Simulation summary

According to vdW-DF-cx, W₂Si (P4/nmm) has an average volume per atom of 14.6 Å3/atom. According to r2SCAN, Cs₂B₃C₁₃ (Pmm2) has an average volume per atom of 15.2 Å3/atom. At the r2SCAN level, half-Heusler LiMgSb (F4̄3m) shows an average volume per atom of 24.3 Å3/atom. According to r2SCAN, Ca₃ErSc₇ThO₁₆ (P2₁) has an average volume per atom of 12.2 Å3/atom. At the r2SCAN+D4 level, germanium selenide (R3̄m) shows an average volume per atom of 24.0 Å3/atom. In experiments on GeSe (Pnma), the volume is 22.57 Å³/atom (diffraction). According to r2SCAN, Ti₉N₁₀ (P4̄) has an average volume per atom of 9.9 Å3/atom. According to r2SCAN, GaCrSiO5 (Pnnm) has an average volume per atom of 11.5 Å3/atom. According to r2SCAN, Ba₃PdGe₂ (Cmcm) has an average volume per atom of 32.8 Å3/atom. According to r2SCAN+rVV10, Li₃HfSnN₃ (P3m1) has an average volume per atom of 11.9 Å3/atom. At the r2SCAN level, Bi3GaO6 (Cmc21) shows an average volume per atom of 15.4 Å3/atom. According to r2SCAN, Cs₂Ni₃Se₄ (Ibam) has an average volume per atom of 26.1 Å3/atom. At the r2SCAN level, Y5ZrN6 (P63/mmc) shows an average volume per atom of 14.2 Å3/atom.